First-principles data

O₆Sn₅Zn (P4mm, no. 99) by rev-vdW-DF2 => theoretical bandgap energy 0.72 eV
WSeTe, sheet, -2.4% biaxial strain in its plane by r²SCAN+rVV10 => VBM depth below vacuum 4.91 eV
CoNi₃Si₈ (Cmmm, no. 65), -2% uniaxial strain along [001] by CHGNet 0.3.0 (machine-learned potential) => cell volume per atom 13.1 Å^3/atom
C₃Ta₂Zr (C2/m, no. 12) by PBE => DOS near EF (about ±0.4 eV) 0.285 states/eV per atom
C₇HfTi₆ (R3̄m, no. 166), -1.5% biaxial strain in the (0001) plane by GFN1-xTB (tight binding) => strain energy per atom 6.943 meV per atom, ⟨σ∥⟩ (tension positive) -7.731 GPa
beta-tin germanium (I4₁/amd, no. 141) by GFN1-xTB (tight binding) (remark: without LO-TO splitting) => highest optical phonon frequency at Γ 75 cm-1 [experimental value: Ge (diamond cubic, Fd-3m): highest zone-centre phonon 300.5 cm⁻¹ (300 K, micro-Raman spectroscopy)]
CoO₃Sb (P4mm, no. 99), +1.6% biaxial strain in the (001) plane by rev-vdW-DF2 => theoretical bandgap energy 0.72 eV
PtNi3Al4 (R3), +1% uniaxial strain along [0001] by PW91 => DOS near EF (about ±0.2 eV) 0.261 states/eV per atom
F₁₂HgNi₃Rb₄ (R3̄m, no. 166) by r²SCAN => magnetic moment per atom 0.30 μ_B/atom
titanium orthosilicate (TiSiO₄) (P6̄m2, no. 187) by r²SCAN (remark: doubtful) => electron effective mass m* 6.62 m₀
HgSeTe₃Zn₃ (P3m1, no. 156), at 3 GPa by r²SCAN => electron effective mass m* 0.11 m₀
AgCu3Al (R3m) by PBE => a 2.750 Å, unit-cell parameter c 32.02 Å, mass per unit volume 7.735 g/cm3, mean NN distance 2.611 Å
Ga₃P₂Sb (Imm2, no. 44) by r²SCAN0 => theoretical bandgap energy 2.22 eV [experimental value: Ga3P2Sb (alloy, F-43m): band gap 1.65 eV (film)]
AlB2-type zirconium diboride, -3.6% biaxial strain in the (0001) plane by PBE => lowest optical-branch frequency at the BZ center (negative for an imaginary mode) 463.3 cm-1
Mo₃Nb₃Ti₂ (Pmm2, no. 25), +2.4% biaxial strain in the (010) plane by r²SCAN => a 4.548 Å, b 4.501 Å, unit-cell parameter c 6.605 Å, mass per unit volume 8.135 g/cm3, mean NN distance 2.770 Å, shortest center-to-vertex distance in the Nb coordination polyhedron 2.742 Å
AlCo₂Si₂ (P3̄m1, no. 164) by PBEsol => cell volume per atom 12.0 Å^3/atom
GeO₈SiSn₂ (Cmmm, no. 65) by SevenNet-l3i5+D3(BJ) (machine-learned potential) => enthalpy of formation -1.90 eV per atom
S₄SnTa (P2/m, no. 10) by PBE+D3(BJ) => total DOS at the Fermi energy 0.487 states/eV per atom
indium fluoride (InF₃) (Pm3̄m, no. 221), on the lattice of ScF3 by r²SCAN => theoretical direct band gap 6.265 eV [experimental value: unstrained InF3 (R-3c): band gap 8.2 eV]
Al3P2As (P3m1) by PBEsol => bulk modulus B0 82 GPa
GaN₆Sc₅ (P6̄m2, no. 187), +1.5% uniaxial strain along [0001] by PBEsol => cell volume per atom 12.9 Å^3/atom
2H-SnS2 (P-3m1), -1% uniaxial strain along [1-100] by r²SCAN+D3(BJ) => theoretical bandgap energy 1.51 eV [experimental value: unstrained SnS2 (P-3m1): band gap 2.17 eV]
CdHgSeTe (Pmm2), +5.4% shear strain between [001] and [010] by r²SCAN (remark: doubtful: the gap is so narrow that the bands may be crossed or inverted) => theoretical direct band gap 0.155 eV
HfN₆Ti₅ (C2/m, no. 12), +1.6% biaxial strain in the (010) plane by LDA => largest Hf–ligand distance in the first coordination shell 2.189 Å, (010) out-of-plane strain -0.954 %